First-principles data

formula  space group  case  theory  remark  result  measured
orthorhombic ZnSiN₂  -  manganese-for-zinc substitution, 1 out of 8  r²SCAN  -  total spin moment m_s of the cell 5 μ_B; maximum local spin moment 4.120 μ_B  -
PbO2  Pnnm  (100) surface, 12.5 Å film  rev-vdW-DF2  doubtful: it includes the strain energy of another functional's geometry  γ_surf 0.97 J m⁻²  -
ordered PbSnS₁.₅Se₀.₅(110)  No. 99  film 5.9 angstroms in thickness  LDA  -  electron affinity (EA) 3.32 eV  -
SrTiF6  Fm-3m  (110) surface, 9.1 Å film  HISS  doubtful: it includes the strain energy of another functional's geometry  γ_surf 0.54 J m⁻²  -
ordered InP₀.₅As₀.₅(010)  No. 8  film 10.6 angstroms in thickness  r2SCAN+D3(BJ)-ATM  -  ionization energy 5.24 eV  -
CaMg₆In₄  No. 187  neutral missing indium atom (6-fold site), 33-atom host supercell  SCAN+rVV10  -  density of states within about 0.4 eV of the Fermi energy 0.356 states/eV per atom  -
Ti₂V₃Mo₂  No. 12  -  PBEsol+DMFT  -  computed band-gap energy 0.00 eV  -
V₂CSi  No. 194  neutral carbon antisite on the silicon site, relative to the pure elements, supercell of 32 atoms  PET-OMat-S (machine-learned potential)  -  formation energy 3.01 eV  -
TaNb₆C₂N₅  No. 187  -  HSE06  -  ΔH_f -1.01 eV atom⁻¹  -
ordered In₀.₅Al₀.₂₅Ga₀.₂₅Se₀.₇₅Te₀.₂₅  No. 6  -  HSE06+D3(BJ)  -  energy relative to the composition-weighted average of In₂Ga₂Se₃Te and In₂Al₂Se₃Te in their Pm forms -3.529 meV per atom  -
Ti3VAl2C2  P-3m1  P substituting for C (site 3 of 3), 8.33% P  PBEsol+DMFT  -  largest persistent d-electron local moment in the paramagnet 0.191 μ_B; largest unscreened (instantaneous) d-shell local moment 1.805 μ_B  -
wurtzite-derived Zn₃MoN₄  -  -  r²SCAN  -  cell parameter a 6.499 angstrom; lattice parameter b 5.622 angstrom; lattice constant c 5.296 angstrom  a = 6.549, b = 5.673, c = 5.311 Å (295 K, diffraction, on the paper's own axes)
Rh₃Co₇  No. 38  -  r²SCAN  -  density of states within about 0.2 eV of the Fermi energy 0.774 states/eV per atom; spin polarization near E_F -60.27 %; G_H 93.75 GPa; E_Hill 248.0 GPa; maximum local spin moment 2.050 μ_B; isotropic Poisson ratio (VRH) 0.323  -
LaCoPO(100)  No. 129  film 5.8 angstroms in thickness  LDA  -  computed band-gap energy 0.00 eV  bulk LaCoPO (P4/nmm): band gap = 0 eV (metallic, no gap)
ordered Cs₀.₅Rb₀.₅TlI₂  No. 10  mercury-for-thallium substitution (site 1 of 2), 1 out of 8  SevenNet-0 (machine-learned potential)  -  substitution energy E_sub 1.26 eV  -
ScZnSn  No. 62  -  HSEsol  -  density of states within about 0.4 eV of the Fermi energy 0.423 states/eV per atom  -
AuIn₄Sb  No. 166  -  PBEsol  without LO-TO splitting  highest phonon wavenumber at q = 0 (without LO–TO splitting) 129 cm-1  -
Ca2Mg3Y  P4/mmm  In substituting for Mg (14-fold site), 1 in 12  PBEsol  -  substitution energy E_sub -1.09 eV  -
SrSiV2O8  P-3  -  r²SCAN  -  ΔH_f -2.82 eV atom⁻¹  -
Y₂ZrP₃  No. 139  -  HSEsol+SOC  -  density of states within about 0.2 eV of the Fermi energy 0.222 states/eV per atom  -
ordered YSc₁.₅In₀.₅N₃  No. 25  neutral missing scandium atom (site 1 of 3), 24-atom host supercell  HSE06  doubtful: the moment doesn't fit the electron count, so bands are partly filled on this k-mesh  computed widest DOS gap near the Fermi level E_F 0.735 eV; computed E_LUMO − E_HOMO 0.000 eV; total spin moment m_s of the cell 2.498 μ_B; maximum local spin moment 0.450 μ_B  -
Ta₅Cu₄Ge₄  No. 2  neutral nitrogen interstitial, 26-atom host supercell  r²SCAN  -  maximum displacement of a host atom from its unrelaxed position 0.199 angstrom  -
La₄In₃(101̄0)  No. 148  film 8.4 angstroms in thickness  r²SCAN  -  computed band-gap energy 0.00 eV  -
Ta₅Al₃  No. 65  niobium-for-tantalum substitution (site 1 of 3), 1 out of 20  r²SCAN  -  density of states within about 0.4 eV of the Fermi energy 0.564 states/eV per atom  -
YbAu₃(100)  No. 59  film 4.9 angstroms in thickness  r²SCAN  -  E_vac − E_F 4.33 eV  -
Ga4Al2BP7  R3m  neutral Ga vacancy (site 3 of 4), 56-atom cell  LDA  doubtful: the moment doesn't fit the electron count, so bands are partly filled on this k-mesh  total spin moment m_s of the cell 1.132 μ_B; maximum local spin moment 0.515 μ_B  -
HfZr₂(001)  No. 63  film 12.7 angstroms in thickness  GAM  doubtful: it includes the strain energy of another functional's geometry  γ_surf 2.12 J m⁻²  -
NiSb₇Te₆  No. 8  distant dopant pair  HSE06  doubtful: it includes the strain energy of another functional's geometry  pair interaction energy (negative = attractive) -0.808 eV  -
Ti₃Mo₃Ru₇  No. 160  tungsten-for-molybdenum substitution (next to 4 Mo and 12 Ru), 1 out of 12  HSE06  -  substitution energy E_sub -0.84 eV  -
Co₂PtNi₂(001)  No. 12  film 4.0 angstroms in thickness  HSE06  doubtful: it includes the strain energy of another functional's geometry  γ_surf 1.82 J m⁻²  -
NbW₃(110)  No. 225  film 6.7 angstroms in thickness  HSE12s+SOC  -  E_vac − E_F 4.83 eV  -
V₃W₃Mo₂(100)  No. 71  film 7.7 angstroms in thickness  HSE06  -  density of states within about 0.2 eV of the Fermi energy 0.714 states/eV per atom  -